α-sodium ferrite by r2SCAN+U -> theoretical band gap 1.93 eV
BeAl3ZrO3(BO3)3 (space group R32) by DD-r2SCANH with spin-orbit coupling -> theoretical band gap 5.45 eV
Na3BiO3 (space group I-43m) by HSE06 -> theoretical band gap 4.13 eV
AgZn2GaSe4 (space group I-42m) by r²SCAN -> theoretical band gap 1.27 eV
RbCaRhH6 (space group F-43m) by HSE06 -> theoretical band gap 4.18 eV
Ga2(NH2)Cl4 (space group P1) by HSE06 -> theoretical band gap 4.84 eV
Ca2PbI6 (space group P-31m) by DD-r2SCANH with spin-orbit coupling -> theoretical band gap 3.57 eV
Tl2PdTe3 (space group P-3m1) by PBEsol -> theoretical band gap 0.00 eV
Ca2BCF3 (space group P4/nbm) by HSE06 -> theoretical band gap 1.42 eV
Rb2(IO3)(NO3) (space group Cm) by r2SCAN+rVV10 -> theoretical band gap 3.25 eV
YBiS2I2 (space group Pmm2) by HSE06 -> theoretical band gap 2.48 eV
magnesium tin nitride (space group I-42d) by an optimally tuned hybrid with spin-orbit coupling -> theoretical band gap 2.44 eV; vs experiment: MgSnN2 (alloy, Fm-3m): band gap 2.3 eV
CuGaGeSiAs4 (space group I-4) by HSE06 -> theoretical band gap 1.09 eV
TeO2 (space group P-421m) by G0W0 with spin-orbit coupling -> theoretical band gap 4.46 eV; vs experiment: TeO2 (P41212): optical gap 3.5 eV
RbTlO (space group C2/m) by r2SCAN+rVV10 -> theoretical band gap 1.54 eV
BaCO3 (space group R3m) by G0W0 with spin-orbit coupling -> theoretical band gap 7.74 eV
BaCu2S2 (space group I4/mmm) by DD-r2SCANH with spin-orbit coupling -> theoretical band gap 1.43 eV; vs experiment: BaCu2S2 (α, Pnma): band gap 2.3 eV
SrNiSi2 (space group Cmcm) by r²SCAN -> theoretical band gap 0.00 eV
antimony telluroiodide (space group C2/m) by HSE06 -> theoretical band gap 1.22 eV; vs experiment: SbTeI (phase not stated): optical gap 1.25 eV (along c, E parallel to c)
magnesium fluoride (space group I4_1/amd) by HSE06 -> theoretical band gap 9.52 eV; vs experiment: MgF2 (P42/mnm): band gap 12.0 eV
cubic sodium tungstate by HSE06 -> theoretical band gap 6.82 eV
anti-K2NiF4-type Ba4Bi2O by HSE06 -> theoretical band gap 1.05 eV
Li2AlBS4 (space group I-4) by HSE06 -> theoretical band gap 4.07 eV
Li2AuI3 (space group C222) by HSE06 -> theoretical band gap 3.37 eV
indium gallium zinc oxide (space group P2/m) by HSE06 -> theoretical band gap 3.02 eV; vs experiment: ZnInGaO4 (R-3m): band gap 3.27 eV (powder, optical gap)
AgPd2S3 (space group P-3m1) by r²SCAN -> theoretical band gap 0.17 eV
PtGe2O6 (space group P42/mnm) by GW (G₀W₀@r2SCAN) -> theoretical band gap 3.60 eV
potassium trichlorostannate (space group P2_12_12_1), start: r²SCAN by GW (G₀W₀@r2SCAN) -> theoretical band gap 5.28 eV
LaIr2B2 (space group I4/mmm) by PBE -> theoretical band gap 0.00 eV
mercuric fluoride (space group P4/nmm) by HSE06 -> theoretical band gap 2.93 eV
zinc orthotellurate (space group R3) by r²SCAN -> theoretical band gap 2.00 eV
KLaPd4 (space group F-43m) by r²SCAN -> theoretical band gap 0.00 eV